Computed values

[MACE-MPA-0 (machine-learned potential)] bismuth scandate (BiScO3) [Pm-3m]: volume = 13.6 Å³ per atom; vs experimental value: BiScO3 (C2): volume = 13.73 Å³/atom (diffraction)
[r2SCAN meta-GGA] YAlInN3 [P3m1]: volume = 11.9 Å³ per atom
[DFT-LDA] Cd3SSe2 [P3m1]: volume = 26.5 Å³ per atom
[rigid-ion Morse (force field)] BST50 (BaSrTi2O6) [P4/mmm], uniaxial strain ε = -2.4% along [100]: volume = 12.3 Å³ per atom
[PBE+U] Sr2Dy2V4O11 [Cmmm]: volume = 12.5 Å³ per atom
[PW91] Ba3ZrTi2O9 [Cmm2]: volume = 14.0 Å³ per atom
[DFT (PBEsol)] Ta2Ru2Ni3Si8 [R3m], +1.5% (0001) biaxial strain: volume = 14.8 Å³ per atom
[DFT (PBEsol)] TiWCN [R3m]: volume = 9.9 Å³ per atom
[DFT (PBE)] ordered AlP0.5As0.5 [P3m1]: volume = 22.1 Å³ per atom
[SevenNet-0 (machine-learned potential)] CuAl3 [R-3m]: volume = 15.2 Å³ per atom
[PET-MAD-S 1.6 (machine-learned potential)] Ga5AlSb6 [C222], -1.5% (001) biaxial strain: volume = 28.6 Å³ per atom
[revPBE] ordered Hf0.5Ti0.5O2 [P-4m2]: volume = 11.0 Å³ per atom
[CHGNet 0.3.0 (machine-learned potential)] ordered Sn0.125Si0.375Ge0.5 [P-43m], -1.5% (111) biaxial strain: volume = 23.6 Å³ per atom
[r2SCAN meta-GGA] AuTe2I [Pmma], -1.6% uniaxial strain along [010]: volume = 31.7 Å³ per atom; vs experimental value: unstrained AuTe2I (Pmma): volume = 30.24 Å³/atom (diffraction)
[DFT (PBE)] Mg10TlGa [C2]: volume = 22.5 Å³ per atom
[r2SCAN meta-GGA] Zr2CN [P4/mmm]: volume = 12.6 Å³ per atom
[DFT (PBEsol)] ordered Sr0.5Ca0.5O [P4/mmm]: volume = 15.3 Å³ per atom
[PET-OMat-S (machine-learned potential)] Fe4Co2PtNi [C2/m], +2% biaxial strain in the (001) plane: volume = 12.3 Å³ per atom
[PET-OMat-S (machine-learned potential)] Ta2MoCN2 [P-6m2]: volume = 10.8 Å³ per atom
[PET-OMAD-S (machine-learned potential)] ordered AlP0.5Sb0.5 [P-4m2]: volume = 24.4 Å³ per atom
[rev-vdW-DF2] Pb5C3Ge2 [P3m1], pressurized to 4.5 GPa: volume = 22.7 Å³ per atom
[PET-MAD-S 1.6 (machine-learned potential)] K2TaNbO6 [P4/mmm], +1% (110) biaxial strain: volume = 13.0 Å³ per atom
[SCAN] aluminum antimonide (AlSb) [F-43m]: volume = 29.4 Å³ per atom; vs experimental value: volume = 28.86 Å³/atom (diffraction)
[DFT (PBEsol)] BiGaO3 [R3c], -1.5% biaxial strain in the (0001) plane: volume = 11.8 Å³ per atom
[PET-OMAD-S (machine-learned potential)] rock-salt lanthanum phosphide [Fm-3m]: volume = 26.9 Å³ per atom; vs experimental value: volume = 27.18 Å³/atom (diffraction)
[DFT (PBEsol)] normal spinel copper(II) gallate: volume = 10.3 Å³ per atom
[DFT (PBE)] NbAs2 [I4/mmm]: volume = 17.1 Å³ per atom; vs experimental value: NbAs2 (C2/m): volume = 18.01 Å³/atom (295 K, diffraction)
[EAM (force field)] CoNi2Pd2 [R3m]: volume = 12.8 Å³ per atom
[PBE+U] Ni4VGeO8 [Imm2]: volume = 10.4 Å³ per atom
[DFT-LDA] h-boron nitride, -0.75% (0001) biaxial strain: volume = 8.6 Å³ per atom; vs experimental value: unstrained BN (P63/mmc): volume = 9.04 Å³/atom (diffraction)
[SevenNet-0 (machine-learned potential)] TiSiN2O [Cc], uniaxial strain ε = -1% along [001]: volume = 14.4 Å³ per atom
[PET-OMat-S (machine-learned potential)] Co2NiPt3 [P-3m1]: volume = 13.5 Å³ per atom